Computed values

Compound; Symmetry; Case; Method; Result; experimental value
hexagonal RuIr; P-6m2, no. 187; keeping the LiIr lattice; DFT-PBEsol; "average nearest-neighbor distance 2.639 Å; average distance from the Ru site to its 12 nearest neighbors 2.650 Å"; -
hcp elemental cadmium; -; -0.75% (10-10) biaxial strain; DFT-PBEsol; "electron-phonon interaction constant lambda 0.423; 300 K electron mean free path 16.99 nm"; unstrained Cd (P63/mmc): electron–phonon coupling constant = 0.38 (by McMillan's formula, inverted McMillan formula from Tc and the Debye temperature)
TaW; P4/nmm; -; PET-OMAD-S (machine-learned potential); atomic volume 16.6 Å3/atom; -
body-centered cubic metallic lithium; -; (001) biaxial strain, ε∥ = +1.6%, ε⊥ = 0; WC; "near-Fermi-level density of states (DOS, window half-width ≈ 0.2 eV) 0.481 states/eV per atom; Fermi velocity averaged over the Fermi surface 8.440 10⁵ m/s; direction-averaged ωp 6.662 eV; in-plane Drude plasma frequency 6.659 eV; unscreened plasma frequency along c 6.669 eV; direction-averaged resistivity scaling figure of merit (ρ0λ) 9.620 10⁻¹⁶ Ω m²"; unstrained Li (Im-3m): plasma energy = 6.4 eV (Drude fit to optical data), plasma energy = 6.4 eV (by fitting optical data)
fcc Ca; Fm-3m; at 3 GPa; DFT (LDA); atomic volume 33.5 Å3/atom; Ca (Fm-3m) at ambient pressure: volume = 43.63 Å³/atom (299 K, diffraction)
ZrGeC2; P3m1; -; PET-OMAD-S (machine-learned potential); K0 148 GPa; -
epsilon-TiH2; I4/mmm; -; DFT (LDA); atomic volume 6.8 Å3/atom; volume = 7.25 Å³/atom (diffraction)
CsCl-type ScAg; -; -; DFT-PBEsol; "calculated density 6.568 g/cc; average nearest-neighbor distance 2.928 Å; lattice parameter along the a axis 3.381 Å; average distance from the Sc site to its 8 nearest neighbors 2.928 Å"; a = 3.412 Å (CsCl type, 298 K)